r2SCAN meta-GGA predicts that CrMoSb2O6 in R3 has a calculated bandgap energy of 1.01 eV. DD-r²SCANH with spin-orbit coupling gives Ba₂CaUO₆ in No. 225 a calculated bandgap energy of 4.81 eV. HSE06 hybrid DFT gives SrTeO2F4 in P21/m a calculated bandgap energy of 4.91 eV. r2SCAN meta-GGA gives LiN₃ in No. 166 a calculated bandgap energy of 4.09 eV. r2SCAN meta-GGA predicts that Ta3Co2Ni4Ga3 in I4/mmm (no spin) has a calculated bandgap energy of 0.00 eV. HSE06 hybrid DFT gives KNaCu₂Te₂ in No. 164 a calculated bandgap energy of 1.73 eV. In experiments on In2Se3 (P61), the band gap is 2.0 eV (γ, approximate). DD-r²SCANH with spin-orbit coupling gives gamma-In2Se3 in P61 a calculated bandgap energy of 2.25 eV. HSE06 hybrid DFT gives cubic CaHfF₆ a calculated bandgap energy of 9.50 eV. r2SCAN meta-GGA predicts that RhCuAl in No. 10 has a calculated bandgap energy of 0.00 eV. r2SCAN meta-GGA predicts that CaCoGaSi in No. 63 has a calculated bandgap energy of 0.00 eV. HSE06 hybrid DFT predicts that Mg₂GeTeBr₄ in No. 156 has a calculated bandgap energy of 1.25 eV. r2SCAN meta-GGA predicts that Ba₄Mo₁₃O₁₄N₇ in No. 53 has a calculated bandgap energy of 0.00 eV. r²SCAN+rVV10 gives RbLu2F7 in Cmmm a calculated bandgap energy of 6.55 eV. HSE06 hybrid DFT gives LuScCm2O6 in C2/m a calculated bandgap energy of 3.80 eV. r²SCAN+U gives V₃O₇ in No. 11 a calculated bandgap energy of 0.00 eV. HSE06 hybrid DFT predicts that Zn3H2Cl4 in C222 has a calculated bandgap energy of 5.70 eV. r2SCAN meta-GGA predicts that BaYFe4O7 in F-43m has a calculated bandgap energy of 0.00 eV. r²SCAN+rVV10 gives HgO2 in C2/m a calculated bandgap energy of 0.70 eV. In the lab, Ag2BaSiS4 (I-42m) shows a band gap of 2.2 eV (powder, diffuse reflectance). HSE06 hybrid DFT gives Ag2BaSiS4 in I-42m a calculated bandgap energy of 2.01 eV. DD-r²SCANH with spin-orbit coupling gives SrPa₂O₆ in No. 164 a calculated bandgap energy of 5.39 eV. GW (G0W0@HSE06) gives AgHg2InTe4 in I-42m (start: HSE06) a calculated bandgap energy of 0.59 eV. r²SCAN+rVV10 gives KTlSe₂ in No. 119 a calculated bandgap energy of 0.50 eV. Experiment gives ScN (Fm-3m) a band gap of 0.9 eV. GW (G0W0@HSE06) predicts that rock-salt ScN in No. 225 (start: HSE06) has a calculated bandgap energy of 1.37 eV. DFT (PBE) predicts that Cs5GdS4 in Cmc21 has a calculated bandgap energy of 2.09 eV. DFT (PBE) predicts that rock-salt SnAs in No. 225 has a calculated bandgap energy of 0.00 eV. r²SCAN+U gives Fe3Ti3O10 in Cm a calculated bandgap energy of 1.28 eV. r2SCAN meta-GGA predicts that Li₅Fe₃N₄ in No. 121 has a calculated bandgap energy of 0.53 eV. HSE06 hybrid DFT predicts that ScAl₂N₃ in No. 36 has a calculated bandgap energy of 4.20 eV. HSE06 hybrid DFT gives K₄HgAs₂ in No. 166 a calculated bandgap energy of 1.36 eV. HSE06 hybrid DFT predicts that LiLuO₂ in No. 10 has a calculated bandgap energy of 5.67 eV. PBE0 predicts that CsRb₂F₆ in No. 12 has a calculated bandgap energy of 5.27 eV. HSE06 hybrid DFT gives BaSrSnO₄ in No. 129 a calculated bandgap energy of 4.52 eV.